B2 CoAl in Pm-3m (at 3 GPa) was studied in PBEsol, where its average DOS within approximately ±0.2 eV of the Fermi level equals 0.393 states/eV per atom, its Fermi velocity averaged over the Fermi surface equals 3.012 10⁵ m/s and its melting temperature Tm equals 2320 K. When CoAl (Pm-3m) at ambient pressure is measured, the melting point is 1918 K. Within PET-OMat-S (machine-learned potential), Au4Cu5Sn3 in No. 156 (remark: without LO-TO splitting) is found to have a highest Γ-point phonon frequency of 150 1/cm. SiO2 in No. 5 ((001) biaxial strain, ε = +1%) was studied in PBE, where its largest O–ligand distance in the first coordination shell equals 1.654 angstrom and its strain along the (001) plane normal equals -0.760 %. ScGaO3 in No. 221 was studied in PBEsol (remark: without LO-TO splitting), where its highest Γ-point phonon frequency equals 792 1/cm. Within HSE06, ScIn2GaN4 in No. 8 (P = 2.5 GPa) is found to have a calculated Eg of 2.17 eV. Within PBE, gamma-TiH in No. 131 ((001) biaxial strain, ε = -1.5%) is found to have an average DOS within approximately ±0.2 eV of the Fermi level of 0.590 states/eV per atom, a Fermi velocity averaged over the Fermi surface of 2.461 10⁵ m/s, an energy relative to the unstrained structure of 2.966 meV per atom and a mean biaxial stress (tension positive) of -3.050 GPa. Within HSE06@PBE, Ga2AlPAs2 in No. 44 (-1.2% strain applied along the [001] axis) is found to have a calculated Eg (direct) of 1.883 eV. CdS in No. 216 (lattice fixed to that of CdSe) was studied in Stillinger-Weber (force field), where its Hill shear modulus equals 36.02 GPa, its Young's modulus (Voigt–Reuss–Hill average) equals 85.14 GPa, its elastic constant C11 equals 84.87 GPa, its elastic constant C12 equals 24.45 GPa, its elastic constant C44 equals 40.51 GPa and its Poisson's ratio (Voigt–Reuss–Hill average) equals 0.182. As measured, unstrained CdS (P63mc) has a shear modulus of 15 GPa, a Young's modulus of 41 GPa (polycrystal, 298 K) and a Poisson's ratio of 0.364 (isotropic average of measured elastic constants). Within PW91, W2SeO9 in No. 123 (P = 1.5 GPa) (remark: doubtful) is found to have an average DOS within approximately ±0.4 eV of the Fermi level of 0.302 states/eV per atom. Within PBEsol, layered perovskite Sr2RuO4 in No. 139 (ε_biax = -4.5% in the (001) plane, all other strains zero) is found to have an average DOS within approximately ±0.2 eV of the Fermi level of 0.343 states/eV per atom, an energy relative to the unstrained structure of 83.56 meV per atom and a mean biaxial stress (tension positive) of -25.37 GPa. tetragonal PbTiO3 in No. 99 was studied in GW (G0W0 from PBE), where its calculated Eg equals 3.48 eV. GeSi3O8 in Cmmm (+3% biaxial strain in the (001) plane, other dimensions held) was studied in HSE06@PBE, where its calculated Eg (direct) equals 5.279 eV. Within SevenNet-l3i5 (machine-learned potential), Nb4C2PS in P-6m2 (+2.4% biaxial strain in the (0001) plane) is found to have a cell volume per atom of 14.2 Å^3/atom. cubic InAs in No. 216 ((110) biaxial strain, ε = +3%) was studied in SevenNet-l3i5 (machine-learned potential), where its cell volume per atom equals 30.8 Å^3/atom. In the lab, unstrained InAs (F-43m) shows a volume of 27.79 Å³/atom (diffraction). KFeSe2 in No. 15 ((001) biaxial strain, ε = +2%) was studied in r2SCAN, where its unit-cell parameter a equals 7.511 angstrom, its cell parameter along the b axis equals 12.01 angstrom, its lattice parameter c equals 5.643 angstrom, its volumetric mass density equals 3.611 g/cm3, its average nearest-neighbor distance equals 2.622 angstrom and its minimum first-shell coordination distance d_min of Se equals 2.359 angstrom. CO2 in No. 180 was studied in HSE06, where its calculated Eg equals 8.50 eV. β-LiAl (+3% strain applied along the [001] axis) was studied in PBE, where its volumetric mass density equals 1.740 g/cm3, its average nearest-neighbor distance equals 2.761 angstrom, its minimum first-shell coordination distance d_min of Li equals 2.761 angstrom, its largest Li–ligand distance in the first coordination shell equals 2.761 angstrom and its mean transverse normal strain equals -1.021 %. Experiment gives unstrained LiAl (δ, cubic, Fd-3m) a density of 1.725 g/cm³. Within r2SCAN, Ir2N in Fm-3m is found to have an average DOS within approximately ±0.2 eV of the Fermi level of 0.616 states/eV per atom and a Fermi velocity averaged over the Fermi surface of 5.640 10⁵ m/s. KCdLuH6 in P3m1 (on the lattice of KMgLuH6) was studied in PBEsol, where its average nearest-neighbor distance equals 2.020 angstrom and its average distance from the Cd site to its 6 nearest neighbors equals 1.963 angstrom. Within GFN1-xTB (tight binding), SiSn in No. 186 is found to have a cell volume per atom of 27.5 Å^3/atom. Within PBE, CdMnO2 in C2/m (+1.6% uniaxial strain along [100], other dimensions held) is found to have an average nearest-neighbor distance of 2.246 angstrom, a minimum first-shell coordination distance d_min of Cd of 2.405 angstrom and a largest Cd–ligand distance in the first coordination shell of 2.420 angstrom. BiTiO3 in Pm-3m was studied in PBEsol, where its enthalpy of formation equals -2.05 eV/atom. Within LDA, an isolated sheet of WSSe (remark: doubtful) is found to have an electron affinity of 4.20 eV. Within PBEsol, W2RhCo5 in Amm2 (+1% biaxial strain in the (100) plane) is found to have a unit-cell parameter a of 4.069 angstrom, a cell parameter along the b axis of 5.211 angstrom, a lattice parameter c of 8.918 angstrom, a volumetric mass density of 13.44 g/cm3, an average nearest-neighbor distance of 2.500 angstrom and a minimum first-shell coordination distance d_min of W of 2.487 angstrom. CuAl5 in No. 123 was studied in r2SCAN, where its average DOS within approximately ±0.2 eV of the Fermi level equals 0.352 states/eV per atom. Cs2InScBrCl5 in I4mm was studied in PBE, where its enthalpy of formation equals -1.88 eV/atom. monoclinic ZrO2 in No. 14 (ε_biax = -1.5% in the (010) plane, all other strains zero) was studied in PBEsol, where its calculated Eg (direct) equals 3.620 eV. In the lab, unstrained ZrO2 (monoclinic, P21/c) shows a smallest direct gap of 5.3 eV (electron energy loss spectroscopy). Within PBEsol, anti-CdCl2-type Cs2O is found to have a calculated Eg (direct) of 1.447 eV. Measurements on Cs2O (R-3m) find a smallest direct gap of 2.2 eV (powder, 4.2 K, optical absorption). HfTi2V2N5 in No. 71 (+4.5% [100]/[001] shear strain) was studied in GFN1-xTB (tight binding), where its energy relative to the unstrained structure equals 1.901 meV per atom and its τ equals 1.762 GPa. Within PBEsol, Sc3Al2InN6 in No. 12 (lattice fixed to that of Sc3Al2GaN6) is found to have an average nearest-neighbor distance of 2.077 angstrom and an average distance from the In site to its 6 nearest neighbors of 2.250 angstrom. ErHo2FeB7 in No. 63 was studied in PBE, where its unit-cell parameter a equals 3.396 angstrom, its cell parameter along the b axis equals 15.62 angstrom and its lattice parameter c equals 9.241 angstrom. Within PBEsol, TiWO4 in Cmmm (+2.4% biaxial strain in the (001) plane) is found to have an average DOS within approximately ±0.2 eV of the Fermi level of 0.627 states/eV per atom.